First-principles data

- ZnMg₂S₃ (Cc, No. 9): HSE06 κ_L along a at 300 K (HSE06, BTE) 13.42 W m⁻¹ K⁻¹, lattice thermal conductivity along the b axis at 300 K from the Boltzmann transport equation with HSE06 11.60 W m⁻¹ K⁻¹, BTE-predicted c-direction phonon thermal conductivity κ_ph at 300 K in HSE06 13.69 W m⁻¹ K⁻¹, Λ_50 at 300 K (phonon BTE, HSE06) 111.8 nm, Tr(κ_L)/3 of the isotope-pure crystal at 300 K from the phonon Boltzmann equation with HSE06 13.27 W m⁻¹ K⁻¹, four-phonon scattering fraction for heat-carrying phonons at 300 K (BTE, HSE06) 8.0 %
- aragonite-type SrCO₃: HSE06 κ_L along a at 300 K (HSE06, BTE) 2.52 W m⁻¹ K⁻¹, lattice thermal conductivity along the b axis at 300 K from the Boltzmann transport equation with HSE06 2.56 W m⁻¹ K⁻¹, BTE-predicted c-direction phonon thermal conductivity κ_ph at 300 K in HSE06 2.50 W m⁻¹ K⁻¹, Λ_50 at 300 K (phonon BTE, HSE06) 10.1 nm, Tr(κ_L)/3 of the isotope-pure crystal at 300 K from the phonon Boltzmann equation with HSE06 2.55 W m⁻¹ K⁻¹, four-phonon scattering fraction for heat-carrying phonons at 300 K (BTE, HSE06) 16.7 % [expt.: thermal conductivity = 1.34 W/(m K) (polycrystal, 99% dense, 304 K, steady state)]